{"formula": "M-YTaO4", "sg": "C2/c", "case": "La substituting for Y, 25% La", "observed": "undoped YTaO4 (C2/c): band gap = 5.0 eV (transmittance)", "xc": "revPBE0", "calculated maximum bandgap in the neighbourhood of the Fermi energy [eV]": 6.480, "calculated E_LUMO − E_HOMO [eV]": 6.480}
{"formula": "Pb6S2Se3Te", "sg": "P-3m1, no. 164", "xc": "WC", "calculated maximum bandgap in the neighbourhood of the Fermi energy [eV]": 0.405, "calculated E_LUMO − E_HOMO [eV]": 0.405}
{"formula": "Cu3AsS4", "sg": "Pmn21", "case": "Cd substituting for As, 1 in 4", "observed": "undoped Cu3AsS4 (Pmn21): band gap = 1.24 eV", "xc": "HSE06", "calculated maximum bandgap in the neighbourhood of the Fermi energy [eV]": 0.793, "calculated E_LUMO − E_HOMO [eV]": 0.000}
{"formula": "In5AlAs6", "sg": "Pm, no. 6", "case": "neutral missing indium atom (site 4 of 5), 24-atom simulation cell", "xc": "r2SCAN", "calculated maximum bandgap in the neighbourhood of the Fermi energy [eV]": 0.451, "calculated E_LUMO − E_HOMO [eV]": 0.000}
{"formula": "Ca3Y3AgS8", "sg": "R-3m, no. 166", "case": "neutral missing calcium atom, 30-atom simulation cell", "xc": "HSE06", "calculated maximum bandgap in the neighbourhood of the Fermi energy [eV]": 0.771, "calculated E_LUMO − E_HOMO [eV]": 0.771, "M_tot per cell [μ_B]": 2, "largest on-site spin moment [μ_B]": 0.257}
{"formula": "alpha-PbO2-type SnO2", "sg": "Pbcn", "case": "H substituting for O, 1 in 16", "observed": "SnO2 (Pbcn): band gap = 3.74 eV (film, optical transmission)", "xc": "LDA", "calculated maximum bandgap in the neighbourhood of the Fermi energy [eV]": 1.849, "calculated E_LUMO − E_HOMO [eV]": 0.000}
{"formula": "Mg3BN3", "sg": "P4/mmm, no. 123", "case": "sodium substituting for magnesium (5-fold site), on 1 of 24 sublattice sites", "xc": "DD-RSH-CAM", "remark": "doubtful: a hybrid seldom loses a moment, so this one has probably kept a false state from its start", "calculated maximum bandgap in the neighbourhood of the Fermi energy [eV]": 1.384, "calculated E_LUMO − E_HOMO [eV]": 0.000, "M_tot per cell [μ_B]": 0.000, "largest on-site spin moment [μ_B]": 0.151}
{"formula": "InAlPSb", "sg": "P222_1, no. 17", "case": "arsenic substituting for antimony, dopant: As, 25%", "xc": "MGGAC", "calculated maximum bandgap in the neighbourhood of the Fermi energy [eV]": 1.121, "calculated E_LUMO − E_HOMO [eV]": 1.121}
{"formula": "Pb7SnSe8", "sg": "P-1, no. 2", "case": "neutral missing lead atom (site 3 of 4), 32-atom simulation cell", "xc": "AM05", "calculated maximum bandgap in the neighbourhood of the Fermi energy [eV]": 0.313, "calculated E_LUMO − E_HOMO [eV]": 0.313}
{"formula": "Ba2SrB2O6", "sg": "C2/m, no. 12", "case": "neutral strontium-on-barium antisite defect, 33-atom simulation cell", "xc": "HSE06", "calculated maximum bandgap in the neighbourhood of the Fermi energy [eV]": 5.252, "calculated E_LUMO − E_HOMO [eV]": 5.252}
{"formula": "Na2SiTeO6", "sg": "R3", "xc": "MVS", "calculated maximum bandgap in the neighbourhood of the Fermi energy [eV]": 4.736, "calculated E_LUMO − E_HOMO [eV]": 4.736}
{"formula": "Sc3CrS6", "sg": "R-3", "xc": "PBEsol+U", "calculated maximum bandgap in the neighbourhood of the Fermi energy [eV]": 0.626, "calculated E_LUMO − E_HOMO [eV]": 0.626}
{"formula": "Rb2MoO2S2", "sg": "C2/c, no. 15", "case": "niobium substituting for molybdenum, on 1 of 4 sublattice sites", "xc": "SCAN0", "remark": "doubtful", "calculated maximum bandgap in the neighbourhood of the Fermi energy [eV]": 2.505}
{"formula": "CaZrF6", "sg": "Cmme, no. 67", "xc": "r²SCAN50", "calculated maximum bandgap in the neighbourhood of the Fermi energy [eV]": 12.81, "calculated E_LUMO − E_HOMO [eV]": 12.81}
{"formula": "ScIn2Ga3N6", "sg": "Cm", "xc": "HSE06", "calculated maximum bandgap in the neighbourhood of the Fermi energy [eV]": 2.189, "calculated E_LUMO − E_HOMO [eV]": 2.189}
{"formula": "chalcopyrite CuBSe2", "xc": "r²SCAN+rVV10", "calculated maximum bandgap in the neighbourhood of the Fermi energy [eV]": 1.654, "calculated E_LUMO − E_HOMO [eV]": 1.654}